Calculated properties

cubic ZrFe4Pd (F-43m) by WC => volume 13.1 Å³ per atom
trigonal sodium selenide (P-3m1) by vdW-DF-cx => volume 27.5 Å³ per atom; vs measured: Na2Se (Fm-3m): volume 26.31 Å³/atom (diffraction)